r2SCAN meta-GGA gives Hf2PdH2 (space group I4/mmm) a unit cell dimension a of 3.208 Å, a lattice constant c of 12.12 Å, a mass per unit volume of 12.39 g/cm3, an average nearest-neighbor distance of 2.225 Å and a min. internuclear distance of 2.069 Å.
HSE06 hybrid DFT gives CdSnS2 (space group P63mc) a unit cell dimension a of 4.040 Å, a lattice constant c of 15.12 Å, a mass per unit volume of 4.589 g/cm3, an average nearest-neighbor distance of 2.593 Å and a min. internuclear distance of 2.522 Å.
r2SCAN meta-GGA predicts that MgPt3 (space group Cmmm) has a unit cell dimension a of 5.620 Å, a unit cell dimension b of 7.647 Å and a lattice constant c of 2.839 Å.
DFT (PBEsol) predicts that CsHg2InSe4 (space group I222) has a unit cell dimension a of 6.840 Å, a unit cell dimension b of 8.374 Å and a lattice constant c of 9.201 Å.
r2SCAN meta-GGA gives Hg substituting for Ga in Ga2MnWO8 (space group Cmmm) (1 in 8) a unit cell dimension a of 6.348 Å, a unit cell dimension b of 6.735 Å, a lattice constant c of 5.877 Å, an avg. dopant–NN distance (6 neighbors) of 2.165 Å and a ΔV_atom/V_atom of 2.844 %.
r2SCAN meta-GGA gives Sn7Ge9 (space group P3m1) a unit cell dimension a of 4.280 Å and a lattice constant c of 28.32 Å.
HSE06 hybrid DFT gives Sr2PtH6 (space group Cmce) a unit cell dimension a of 13.74 Å, a unit cell dimension b of 5.648 Å, a lattice constant c of 5.649 Å, a mass per unit volume of 5.700 g/cm3, an average nearest-neighbor distance of 2.013 Å and a min. internuclear distance of 1.652 Å.
DFT (PBEsol) predicts that gadolinium at the vanadium position in zircon-type lutetium orthovanadate (on 1 of 6 sublattice sites) has a unit cell dimension a of 7.010 Å, a lattice constant c of 6.287 Å, an avg. dopant–NN distance (4 neighbors) of 2.091 Å and a ΔV_atom/V_atom of 1.835 %.
HSE06 hybrid DFT predicts that wolframite-type magnesium tungstate has a unit cell dimension a of 4.689 Å, a unit cell dimension b of 5.683 Å, a lattice constant c of 4.928 Å, a mass per unit volume of 6.883 g/cm3, an average nearest-neighbor distance of 1.872 Å and an average nearest-neighbor distance around W (CN = 6) of 1.939 Å. When it is measured, a = 4.688 Å (single crystal, 293 K, single-crystal X-ray diffraction, on the paper's own axes) and the density is 6.89 g/cm³.
r2SCAN meta-GGA predicts that Bi substituting for Te in a sheet of Te2As2Se (1 in 24) (remark: doubtful: the cells may differ in a second way, such as a distortion that only some of them made, so their differences needn't come from the stated change) has a unit cell dimension a of 3.965 Å, a thickness between the outermost atoms of 7.162 Å and a per-atom area change ΔA/A0 of 0.030 %.
r2SCAN meta-GGA gives bismuth at the silicon position (next to 5 Si, 4 Ta and 1 W) in TaWSi4 (space group C2/m) (on 1 of 24 sublattice sites) a unit cell dimension a of 12.68 Å, a unit cell dimension b of 3.272 Å, a lattice constant c of 8.662 Å, an avg. dopant–NN distance (10 neighbors) of 2.769 Å and a ΔV_atom/V_atom of 2.605 %.
r²SCAN+D3(BJ) predicts that SnPtS3Se (space group Cm) has a unit cell dimension a of 13.15 Å, a unit cell dimension b of 3.634 Å and a lattice constant c of 6.288 Å.
r2SCAN meta-GGA predicts that manganese at the nickel position (site 2 of 7) in PtNi7Ge5Si3 (space group Pm) (on 1 of 14 sublattice sites) has a unit cell dimension a of 5.291 Å, a unit cell dimension b of 3.442 Å, a lattice constant c of 11.69 Å, an avg. dopant–NN distance (10 neighbors) of 2.578 Å and a ΔV_atom/V_atom of 0.952 %.
r2SCAN meta-GGA predicts that Hf6NiSe2 (space group P31m) has a unit cell dimension a of 7.368 Å and a lattice constant c of 3.574 Å.
r2SCAN meta-GGA predicts that antimony at the tin position in CaZnSn (space group P63mc) (on 1 of 8 sublattice sites) has a unit cell dimension a of 4.649 Å, a lattice constant c of 7.604 Å, an avg. dopant–NN distance (10 neighbors) of 3.169 Å and a ΔV_atom/V_atom of 0.591 %.
HSE06 hybrid DFT predicts that In5Cl3I2 (space group C2/m) has a unit cell dimension a of 16.58 Å, a unit cell dimension b of 4.755 Å, a lattice constant c of 11.83 Å, a mass per unit volume of 4.105 g/cm3, an average nearest-neighbor distance of 3.142 Å and a lattice parameter β (conventional cell) of 125.8 degrees.
r2SCAN meta-GGA gives copper at the platinum position (site 1 of 4) in RuPt9Pd2 (space group P4/mmm) (on 1 of 18 sublattice sites) a unit cell dimension a of 3.889 Å, a lattice constant c of 11.83 Å, an avg. dopant–NN distance (12 neighbors) of 2.715 Å and a ΔV_atom/V_atom of -0.865 %.
r2SCAN meta-GGA gives Zn8S3Se2Te3 (space group Pm) a unit cell dimension a of 7.015 Å, a unit cell dimension b of 4.063 Å and a lattice constant c of 13.45 Å.
r2SCAN meta-GGA gives Nb5V3C3N5 (space group P3m1) a unit cell dimension a of 2.922 Å and a lattice constant c of 22.22 Å.
r2SCAN meta-GGA gives Cu2SiSe3 (space group Imm2) a unit cell dimension a of 3.888 Å, a unit cell dimension b of 11.55 Å and a lattice constant c of 5.535 Å.
r2SCAN meta-GGA predicts that Nb7Ru (space group I4/mmm) has a unit cell dimension a of 4.603 Å and a lattice constant c of 13.08 Å.
r2SCAN meta-GGA predicts that Ta7NbC8 (space group R-3m) has a unit cell dimension a of 3.157 Å and a lattice constant c of 61.86 Å.
r2SCAN meta-GGA gives silicon at the gallium position (site 2 of 5) in InGa5N5As (space group Cm) (on 1 of 15 sublattice sites) a unit cell dimension a of 12.61 Å, a unit cell dimension b of 3.366 Å, a lattice constant c of 8.060 Å, an avg. dopant–NN distance (3 neighbors) of 1.791 Å and a ΔV_atom/V_atom of 0.709 %.
DFT (PBEsol) gives lead at the aluminum position (next to 4 Cu) in CoCu3Al5 (space group C2) (on 1 of 20 sublattice sites) a unit cell dimension a of 5.656 Å, a unit cell dimension b of 5.663 Å, a lattice constant c of 9.041 Å, an avg. dopant–NN distance (4 neighbors) of 2.545 Å and a ΔV_atom/V_atom of 1.973 %.
r²SCAN+D3(BJ) predicts that phosphorus at the selenium position (site 3 of 3) in Sb4Se3 (space group C2/m) (on 1 of 18 sublattice sites) has a unit cell dimension a of 7.100 Å, a unit cell dimension b of 4.099 Å, a lattice constant c of 27.02 Å, an avg. dopant–NN distance (3 neighbors) of 2.652 Å and a ΔV_atom/V_atom of -1.074 %.
r2SCAN meta-GGA gives zirconium at the scandium position (site 2 of 5) in scandium(III) telluride (space group P-1) (on 1 of 16 sublattice sites) a unit cell dimension a of 7.160 Å, a unit cell dimension b of 7.167 Å, a lattice constant c of 13.81 Å, an avg. dopant–NN distance (6 neighbors) of 2.920 Å and a ΔV_atom/V_atom of -0.562 %.
r2SCAN meta-GGA predicts that Ti4AuC2As (space group P-6m2) has a unit cell dimension a of 3.132 Å and a lattice constant c of 12.78 Å.
HSE06 hybrid DFT gives cadmium at the zinc position (site 1 of 2) in MgZn3Te4 (space group Amm2) (5.56% Cd-doped) a unit cell dimension a of 4.407 Å, a unit cell dimension b of 8.835 Å, a lattice constant c of 12.50 Å, an avg. dopant–NN distance (4 neighbors) of 2.819 Å and a ΔV_atom/V_atom of 0.802 %.
r2SCAN meta-GGA predicts that iodine at the bromine position (site 2 of 2) in Tl2InBiBr6 (space group R3) (on 1 of 18 sublattice sites) has a unit cell dimension a of 8.155 Å, a lattice constant c of 20.73 Å, an avg. dopant–NN distance (4 neighbors) of 3.372 Å and a ΔV_atom/V_atom of 0.762 %.
r2SCAN meta-GGA gives Hf2Pd9Bi (space group P4/mmm) a unit cell dimension a of 4.010 Å and a lattice constant c of 12.14 Å.
HSE06 hybrid DFT predicts that vanadium at the niobium position in trigonal lithium niobate (on 1 of 8 sublattice sites) has a unit cell dimension a of 5.113 Å, a lattice constant c of 13.80 Å, an avg. dopant–NN distance (6 neighbors) of 1.929 Å and a ΔV_atom/V_atom of -1.074 %.
r2SCAN meta-GGA predicts that gold at the platinum position (site 1 of 2) in Ni3Ti-type TiPt3 (on 1 of 24 sublattice sites) has a unit cell dimension a of 5.554 Å, a lattice constant c of 9.074 Å, an avg. dopant–NN distance (12 neighbors) of 2.794 Å and a ΔV_atom/V_atom of 0.463 %.